- hexagonal CuAuCs6O2 (space group No. 187), -1% biaxial strain in the (0001) plane: PBEsol lattice constant a 7.655 Å, density 5.117 g/cm³, mean distance to the nearest neighbour 2.969 Å, shortest distance from Cs to its first shell of neighbours 2.754 Å, longest distance from Cs to its first shell of neighbours 2.754 Å
- rhombohedral GeSb2S4 (space group No. 160): rev-vdW-DF2 computed smallest direct gap 0.202 eV
- monoclinic SnBaP2O8 (space group No. 12), -4.5% uniaxial strain along [010], other dimensions held: PBE mean distance to the nearest neighbour 1.681 Å, shortest distance from Sn to its first shell of neighbours 2.032 Å, longest distance from Sn to its first shell of neighbours 2.049 Å
- Al2PSb (space group R3m), +1% biaxial strain in the (0001) plane: PBE (remark: without LO-TO splitting) top optical phonon 402 cm-1
- tetragonal Zn2Mg6PN (space group No. 123), on the lattice of Mg6Zn2BN: PBE+D3 density of states within about 0.2 eV of the Fermi level 0.341 states/eV per atom
- monoclinic SnPb2SeTe2 (space group No. 8), -0.75% biaxial strain in the (100) plane: r2SCAN volume 32.4 Å³/atom
- Ti2NbCo8Cu (space group Pmm2): MACE-MPA-0 (machine-learned potential) lowest optical phonon at the zone centre (negative if imaginary) 46.39 cm⁻¹
- hexagonal TiAs (space group No. 194), -0.5% uniaxial strain along [1-100]: LDA+SOC computed band gap 0.00 eV
- orthorhombic ZnCd2STe2 (space group No. 44), -2% biaxial strain in the (001) plane: LDA longest distance from Cd to its first shell of neighbours 2.727 Å, strain normal to the (001) plane 2.678 %
- tetragonal YB5C (space group No. 99): LDA density of states at the Fermi level 0.257 states/eV per atom
- RbScTi2O6 (space group I-42m): PBEsol energy of formation -2.91 eV/atom
- orthorhombic TaScMg2 (space group No. 25): PBEsol energy of formation 0.26 eV/atom
- rhombohedral ordered Ge2.5Si1.5C (space group No. 160), +3% biaxial strain in the (0001) plane, other dimensions held: PBE computed band gap 0.00 eV
- tetragonal Al2CuRu (space group No. 123): PBEsol elastic constant C13 137.5 GPa, elastic constant C33 278.3 GPa, elastic constant C44 126.3 GPa, Poisson's ratio (Hill average) 0.315, longitudinal speed of sound in a polycrystal 6.313 km/s, transverse speed of sound in a polycrystal 3.284 km/s
- orthorhombic TaBiBa2O6 (space group No. 25), +4.5% biaxial strain in the (100) plane: HSE06@PBE computed band gap 3.04 eV; vs measured: TaBiBa2O6 (R-3): band gap 3.2 eV (film, 40 nm, optical absorption)
- rhombohedral AlYO3 (space group No. 160): SCAN volume 11.7 Å³/atom; vs measured: AlYO3 (P63/mmc): volume 12.34 Å³/atom (diffraction)
- CdI2, 2D sheet, +3% biaxial strain in its plane: PBEsol+D3 computed band gap 2.61 eV
- zinc blende InP (space group No. 216): GFN1-xTB (tight binding) Vickers hardness (empirical estimate) 3.939 GPa, longitudinal speed of sound in a polycrystal 4.756 km/s, transverse speed of sound in a polycrystal 2.397 km/s, elastic Debye temperature 267.9 K; vs measured: Vickers hardness 4.2 GPa, longitudinal speed of sound 5.13 km/s, transverse speed of sound 3.1 km/s (zincblende, 300 K), Debye temperature 420 K
- trigonal Ga2InN3 (space group No. 156), +3% biaxial strain in the (0001) plane, other dimensions held: PBEsol (remark: doubtful: the gap is so narrow that the bands may be inverted) hole mass (harmonic mean over directions) 0.212 m_e
- hexagonal InN, +1.5% uniaxial strain along [1-100]: PBEsol energy relative to the unstrained cell 1.513 meV/atom, uniaxial stress, positive in tension 2.297 GPa
- monoclinic In3BSb4 (space group No. 6): PET-OMat-S (machine-learned potential) volume 31.2 Å³/atom
- Cu3In3Sn2 (space group P4mm): PET-OMAD-S (machine-learned potential) energy of formation 0.11 eV/atom
- hexagonal Ga2AsCl (space group No. 187): vdW-DF-C09 density of states within about 0.2 eV of the Fermi level 0.230 states/eV per atom
- trigonal LuYLa2O6 (space group No. 156): WC computed band gap 3.32 eV
- orthorhombic WTi (space group No. 65), +3% biaxial strain in the (010) plane: r2SCAN volume 16.5 Å³/atom
- MgCdZn2O4 (space group P3m1), -1% biaxial strain in the (11-20) plane: PBE mean electron mass 0.19 m_e
- rhombohedral CdSn4STe4 (space group No. 160): SevenNet-0 (machine-learned potential) (remark: without LO-TO splitting) top optical phonon 176 cm-1
- orthorhombic ordered Ta0.5Nb0.5Bi (space group No. 44): PBEsol bulk modulus 125 GPa
- tetragonal SnFe4Ti2C (space group No. 123), -2.4% biaxial strain in the (100) plane: LDA volume 10.8 Å³/atom
- Y10Ge3Si3 (space group P-62m): PBE lattice constant a 8.480 Å, lattice constant c 6.405 Å, density 4.958 g/cm³, mean distance to the nearest neighbour 2.954 Å
- monoclinic Ge2Sb2Se5 (space group No. 8): mBJ computed smallest direct gap 0.327 eV
- Ge2Si5C5 (space group P3m1): rev-vdW-DF2 lattice constant a 2.972 Å, lattice constant c 21.33 Å, density 3.518 g/cm³, mean distance to the nearest neighbour 2.042 Å